Calculated properties

CrMn2Ni (space group Fm-3m), +3.6% isotropic strain within the (001) plane by PBEsol+DMFT => largest lasting moment of a d shell in the paramagnet 2.039 μB, largest instantaneous moment of a d shell 2.769 μB
LiNiAl2 (space group Fm-3m) by PBEsol => volume 12 Å³ per atom
Sr2CaSnSe4 (space group P2/m) by LDA (VWN) => computed band gap 1.7 eV
SnNb2O6 (space group C2/c), biaxially strained by -4.5% in the (001) plane, cell otherwise fixed by PBEsol => lowest optical phonon at the zone centre (negative if imaginary) 70.42 cm⁻¹, mean electronic relative permittivity 7.591, long-wavelength refractive index (mean over directions) 2.755
RbLiO2 (space group P63/mmc) by PBEsol => computed smallest direct gap 1.474 eV
In3AlSe6 (space group R3), +1.5% isotropic strain within the (0001) plane by r²SCAN (remark: without LO-TO splitting) => highest zone-center phonon frequency 243 cm⁻¹
B7N5P2 (space group I-4m2) by HSE06 => computed smallest direct gap 2.046 eV
RbScTe2 (space group R-3m), uniaxial strain ∥ [1-100]: -0.5% by PBEsol (remark: doubtful) => mean electronic relative permittivity 8.416, long-wavelength refractive index (mean over directions) 2.901
HfAgZn (space group P4/nmm) by PET-MAD-S 1.6 (machine-learned potential) => bulk modulus 94 GPa
SrZrO2Te (space group P4mm) by r²SCAN => computed smallest direct gap 2.097 eV
SnGe3 (space group P3m1), -2% uniaxial strain along [11-20] by r2SCAN+D3(BJ) => density of states within about 0.2 eV of the Fermi level 0.051 states/eV per atom
TeOF2 (space group Pca21) by r2SCAN+D3(BJ) => volume 16 Å³ per atom [experimental value: TeOF2 (P21): volume = 15.07 Å³/atom (diffraction)]
cubic perovskite BaZrO3, [110]–[001] shear strain: +1.5% by HSE06+BSE => refractive index at 589 nm with excitons 2.260
In4N3As (space group P3m1) by PET-OMat-S (machine-learned potential) => volume 19 Å³ per atom
AgZn2GaTe4 (space group I-42m) by PBEsol (remark: doubtful) => mean electronic relative permittivity 10.68, mean lattice thermal conductivity at 300 K 5.789 W/(m K), lattice thermal conductivity across the c axis at 300 K 5.875 W/(m K), lattice thermal conductivity along the c axis at 300 K 5.616 W/(m K), mean lattice thermal conductivity at 300 K with a single isotope of each element 5.862 W/(m K), long-wavelength refractive index (mean over directions) 3.267
Sr2TlIO6 (space group R3) by AM05 => mean electronic relative permittivity 4.013, long-wavelength refractive index (mean over directions) 2.003, birefringence (extraordinary less ordinary index) -0.038
YH2S2Cl (space group P21/m) by BEEF-vdW => volume 20 Å³ per atom
GaAlB2N4 (space group R3m) by PBEsol => transverse speed of sound in a polycrystal 5.613 km/s, elastic Debye temperature 916.5 K
LiGaSe2 (space group I-42d) by rev-vdW-DF2 => volume 24 Å³ per atom [experimental value: LiGaSe2 (Pna21): volume = 22.98 Å³/atom (diffraction)]
BaCdO2 (space group R-3m) by PBEsol => static dielectric constant 28
SrCaC4N4S4 (space group C2) by PET-OMAD-S (machine-learned potential) (remark: without LO-TO splitting) => highest zone-center phonon frequency 2057 cm⁻¹
MgGeN2 (space group R3m) by PET-OMat-S (machine-learned potential) => formation energy -0.4 eV per atom
In2AlP2As (space group P-3m1) by PBEsol (remark: without LO-TO splitting) => highest zone-center phonon frequency 271 cm⁻¹
D022 VAl3, [100]–[001] shear strain: +6.75% by rVV10 => density of states within about 0.2 eV of the Fermi level 0.253 states/eV per atom, mean Fermi velocity 1.986 10⁵ m/s, energy relative to the unstrained cell 22.29 meV/atom, shear stress 7.204 GPa